DFT results

crystal; space group; case; experiment; method; remark; result
CdPbSSe; R3m, #160; bismuth on the lead site, 1 out of 7; -; MACE-MPA-0 (machine-learned potential); -; energy of substitution 0.32 eV
Zr2CN(110); P4/mmm, #123; thickness t = 7.0 Å; -; PBE; -; workfunction 2.96 eV
ordered Ga0.25Al0.75P0.25As0.75(010); Cm, #8; thickness t = 8.0 Å; -; PBE; -; CBM depth below vacuum 4.17 eV
ordered BaZr0.5Ti0.5O3; Cm, #8; neutral oxygen-site vacancy (next to 2 Zr), 30-atom supercell, elemental reference states; -; PBEsol; -; formation energy E_f 6.64 eV
Ni3PdSi4; P21/m, #11; neutral nickel-site vacancy (site 1 of 3), 32-atom supercell, elemental reference states; -; PBE; -; formation energy E_f 1.82 eV
NbWS2Se2; Pm; -; -; PBE+D3(BJ); -; formation energy per atom -0.86 eV atom⁻¹
Hf6C5N; C2/m, #12; zirconium on the hafnium site (next to 5 C and 1 N), 8.33% Zr-doped; -; PBEsol; -; near-Fermi-level density of states (DOS, window half-width ≈ 0.4 eV) 0.155 states/eV per atom
alpha-germanium monosulfide; -; -; volume = 20.48 Å³/atom (diffraction); rVV10; -; cell volume per atom 22.2 Å³ per atom
silicon(001); -; H-terminated 13.7 Å slab; -; optB86b-vdW; -; CBM depth below vacuum 4.01 eV
YCI; -; sheet; -; PBEsol; -; near-Fermi-level density of states (DOS, window half-width ≈ 0.4 eV) 0.257 states/eV per atom
tin(IV) sulfide(001); Fd-3m, #227; thickness t = 10.6 Å; bulk SnS2 (P-3m1): smallest direct gap = 2.88 eV (optical measurement); PW91; -; computed lowest direct bandgap 0.900 eV
ordered Ga0.5Al0.5As(100); Pmn21, #31; thickness t = 4.0 Å; -; SCAN; doubtful: it includes the strain energy of another functional's geometry; surface energy σ 0.64 J/m2
ordered Zr0.5Hf0.5O2; Pmmn, #59; -; -; PBE; -; computed band gap Eg 4.24 eV
MoTaCN(11-20); P3m1, #156; thickness t = 4.4 Å; -; r²SCAN+SOC; -; near-Fermi-level density of states (DOS, window half-width ≈ 0.2 eV) 0.368 states/eV per atom
β-indium monoselenide; -; neutral indium-site vacancy, 32 atoms/cell; -; PBE+D3(BJ); -; "mean outward relaxation of the nearest neighbours around the defect -0.747 angstrom; max. displacement of host atoms 1.349 angstrom"
Cu4SbAs; P4mm; -; -; PW91; -; near-Fermi-level density of states (DOS, window half-width ≈ 0.4 eV) 0.317 states/eV per atom
L11 PtCo(10-10); -; thickness t = 3.8 Å; -; EAM (force field); -; surface energy σ 2.71 J/m2
silver thiogallate; -; (110) film, thickness t ≈ 8 Å (ordered-cell indices); -; HSE06; -; ionization energy 6.69 eV
ordered SrZr0.5Ti0.5O3; I4/m, #87; neutral zirconium-site vacancy, 40-atom supercell, elemental reference states; -; r2SCAN; -; formation energy E_f 16.61 eV
CdAg2Li; P4/mmm, #123; -; -; PET-MAD-S 1.6 (machine-learned potential); -; formation energy per atom -0.14 eV atom⁻¹
Al4La; I4/mmm, #139; -; a = 4.43 Å (BaAl4 type), density = 4.08 g/cm³ (tetragonal, X-ray density); PBE; -; "lattice constant a 4.346 angstrom; unit-cell parameter c 11.27 angstrom; mass density 3.849 g/cm^3; mean NN distance 2.758 angstrom; minimum distance between any two atoms 2.570 angstrom"
rock-salt TiN; Fm-3m; (001) surface, 14.7 Å film; -; SevenNet-l3i5 (machine-learned potential); -; surface energy σ 1.63 J/m2
rutile germania(100); P42/mnm, #136; thickness t = 8.9 Å; -; PBE; -; surface energy σ 0.80 J/m2
ordered NiGe0.5Si0.5(100); P21, #4; thickness t = 13.7 Å; -; LDA; doubtful: it includes the strain energy of another functional's geometry; surface energy σ 1.00 J/m2
lithium cuprate(010); Immm, #71; thickness t = 3.6 Å; -; LDA; -; workfunction 3.05 eV
ordered GaSe0.25S0.75; Cm, #8; -; -; r²SCAN+D3(BJ); -; mean interlayer spacing ⟨d⟩ 7.811 angstrom
AlB3Sb2As2; Cmm2, #35; -; -; PBEsol; -; cell volume per atom 18.2 Å³ per atom
GeSi4C(010); Imm2, #44; thickness t = 3.7 Å; -; r2SCAN; -; near-Fermi-level density of states (DOS, window half-width ≈ 0.2 eV) 0.347 states/eV per atom
TaPtS3Se; P3m1; N substituting for S (site 2 of 3), 1 in 12; -; PBE+D3(BJ); -; "lattice constant a 3.446 angstrom; unit-cell parameter c 10.90 angstrom; average distance from the impurity site to the 3 nearest atoms 2.111 angstrom; volumetric strain based on volume per atom -2.478 %"
InLa6Mg; Cm, #8; -; -; PBE; -; minimum distance between any two atoms 3.380 angstrom
PtCs2C2; P-3m1, #164; copper on the platinum site, 1 out of 6; -; PBE; doubtful: the moment doesn't fit the electron count, so bands are partly filled on this k-mesh; "total spin magnetic moment of the cell 0.778 μ_B; largest on-site spin moment 0.217 μ_B"
W3Nb(010); Cmmm, #65; thickness t = 4.5 Å; -; PBEsol; -; "mean NN distance 2.593 angstrom; z_max − z_min of the slab's atomic positions 2.370 angstrom; minimum distance between any two atoms 2.532 angstrom"